[HSE06] Sn2PbGeSe2Te2 (space group Pm), -0.8% (001) biaxial strain: calculated smallest direct gap = 0.677 eV
[OFR2] Cs2ThSnS4 (cesium thorium tin sulfide) (space group P2/m): calculated smallest direct gap = 1.682 eV
[HSE06] FrYSe2 (francium yttrium selenide) (space group R-3m), +0.8% uniaxial strain parallel to [11-20]: calculated smallest direct gap = 3.019 eV, energy relative to the unstrained cell = 0.362 meV/atom, uniaxial stress, positive in tension = 0.439 GPa
[HSE06] CsRb3TeHI (space group Imm2), [100], [010] shear strain component = +1.5%: calculated smallest direct gap = 2.848 eV
[HSE06] Ba3HfZrTiO9 (space group P3m1), +2% (0001) biaxial strain: calculated smallest direct gap = 4.096 eV, energy relative to the unstrained cell = 11.79 meV/atom, mean in-plane stress, positive in tension = 6.634 GPa
[LDA] RbLi2YCl6 (rubidium lithium yttrium chloride) (space group R-3), P = 4 GPa: calculated smallest direct gap = 5.222 eV
[HSE06] K2HgSnSe4 (potassium mercury tin selenide) (space group I-42m), P = 2 GPa: calculated smallest direct gap = 2.501 eV
[r2SCAN] platinum ditelluride (space group Fd-3m) (remark: doubtful: the gap is so narrow that the bands may be crossed or inverted): calculated smallest direct gap = 0.640 eV [experiment: PtTe2 (layered 1T, P-3m1): band gap = 0.5 eV (monolayer, scanning tunneling spectroscopy)]
[r2SCAN] In4AlSb3P2 (space group Cm), +1% biaxial strain in the (001) plane, other dimensions held: calculated smallest direct gap = 0.344 eV
[HISS] beta-NaFeO2-type magnesium silicon nitride: calculated smallest direct gap = 6.954 eV [experiment: MgSiN2 (Pna21): smallest direct gap = 6.35 eV (film, optical transmittance)]
[HSE06+D3(BJ)] arsenic nitride (space group Cm): calculated smallest direct gap = 2.838 eV
[HSE06+D3] bismuth trifluoride (space group Cmcm): calculated smallest direct gap = 6.393 eV
[RS-DDH] Ba2CdB2O6 (space group C2/m), +1% uniaxial strain along [010]: calculated smallest direct gap = 6.204 eV
[MVS] CuAgHgSnSe2Te2 (space group C2): calculated smallest direct gap = 0.392 eV
[r2SCAN] CdZn3Se3Te (space group R3m): calculated smallest direct gap = 1.309 eV
[HSE06] barium hexafluorotitanate (space group Cmme): calculated smallest direct gap = 6.178 eV
[revTPSS] SnBi4Se7 (tin bismuth selenide) (space group P-3m1): calculated smallest direct gap = 0.397 eV
[HSE06] cadmium metavanadate (space group C2/m): calculated smallest direct gap = 4.071 eV
[r²SCAN0] AlBP2 (space group P-4m2), -1.5% uniaxial strain along [110]: calculated smallest direct gap = 2.311 eV
[HSE06] BAl3N3P (space group Amm2): calculated smallest direct gap = 1.652 eV
[DD-r²SCANH] BaHfSb2O8 (space group C2/m): calculated smallest direct gap = 5.977 eV
[M06-SX] LuScNb2O8 (lutetium scandium niobium oxide) (space group I-4m2): calculated smallest direct gap = 6.000 eV
[revPBE0] YCuOSe (space group P4/nmm): calculated smallest direct gap = 3.193 eV [experiment: optical gap = 2.58 eV (tetragonal, powder, direct, diffuse reflection)]
[TASK] LiNbO3-type zinc metagermanate (space group R3c): calculated smallest direct gap = 3.295 eV
[N12-SX] SrO4Br2 (space group Ccce): calculated smallest direct gap = 3.792 eV
[HSE06+D3(BJ)] WMo3Se8 (space group P-6m2), -1.5% uniaxial strain along [11-20]: calculated smallest direct gap = 1.983 eV, energy relative to the unstrained cell = 2.923 meV/atom, uniaxial stress, positive in tension = -3.387 GPa
[r2SCAN] ScGa2Al2N5 (space group R3m), +1% biaxial strain in the (0001) plane: calculated smallest direct gap = 2.975 eV
[GLLB-SC] TiSi2C3 (space group P63mc), +1% uniaxial strain parallel to [0001]: calculated smallest direct gap = 2.399 eV
[HSE03] AgCuHfSe3 (silver copper hafnium selenide) (space group Cmcm): calculated smallest direct gap = 0.823 eV
[HSE06] CaMgPH (space group R-3m), +1% (11-20) biaxial strain: calculated smallest direct gap = 3.117 eV, energy relative to the unstrained cell = 1.216 meV/atom, mean in-plane stress, positive in tension = 1.036 GPa
[DD-PBE0] Al4SiC4 (space group P63mc), -0.75% biaxial strain in the (0001) plane: calculated smallest direct gap = 2.675 eV [experiment: unstrained Al4SiC4 (hexagonal wurtzite-type Al4SiC4, P63mc): smallest direct gap = 3.2 eV (phase modulated spectroscopic ellipsometry)]
[PBEsol] Mg3ZnO4 (space group P4/mmm), -4.5% uniaxial strain along [100], other dimensions held: calculated smallest direct gap = 3.662 eV